DFT results

DFT-r2SCAN gives orthorhombic PbSnSTe (Pmmn, #59) (remark: doubtful: the gap is so narrow that the bands may be crossed or inverted) a calculated lowest direct bandgap of 0.042 eV.
DFT-PBE gives the (10-10) hexagonal InScS3 surface (P63/mmc, #194) (thickness t = 7.2 Å) a calculated lowest direct bandgap of 1.073 eV.
HSE06@PBE predicts that the (110) tetragonal HZO surface (I41/a, #88) (thickness t = 5.4 Å) has a calculated lowest direct bandgap of 4.768 eV.
When bulk LiInSe2 (Pna21) is measured, the band gap is 2.83 eV (300 K, UV-vis-NIR transmission). PBE0@PBE gives the (010) orthorhombic lithium indium diselenide surface (Pna21, #33) (thickness t = 4.3 Å) a calculated lowest direct bandgap of 3.900 eV.
As measured, InTe (P63/mmc) has a band gap of 2.1 eV (film, 1 layer, scanning tunnelling spectroscopy). DFT-HSE06 predicts that a free-standing 2D crystal of hexagonal indium monotelluride (P63/mmc, #194) (3 layers thick) has a calculated lowest direct bandgap of 1.498 eV.
HSE06@PBE predicts that the (11-20) trigonal Ga2AlSb3 surface (P3m1, #156) (thickness t = 4.4 Å) has a calculated lowest direct bandgap of 1.832 eV.
In experiments on bulk CsCl (Pm-3m), the band gap is 8.3 eV. HSE06@PBE predicts that the (110) α-cesium chloride surface (Pm-3m, #221) (thickness t = 5.7 Å) has a calculated lowest direct bandgap of 5.598 eV.
DFT-r2SCAN predicts that the (100) orthorhombic InGa2PAs2 surface (Imm2, #44) (thickness t = 6.1 Å) has a calculated lowest direct bandgap of 1.152 eV.
DFT-PBE gives Pb3SeTe2 (P-3m1) a calculated lowest direct bandgap of 0.709 eV.
r2SCAN+D3(BJ) predicts that a sheet of In6Se5S (Cm) (1 layer) has a calculated lowest direct bandgap of 2.139 eV.
DFT-PBE predicts that the (11-20) rhombohedral GaAlNP surface (R3m, #160) (thickness t = 3.5 Å) has a calculated lowest direct bandgap of 2.605 eV.
HSE06@PBE gives the (110) surface of GeSiO4 (I41md) (6.5 Å film) a calculated lowest direct bandgap of 4.730 eV.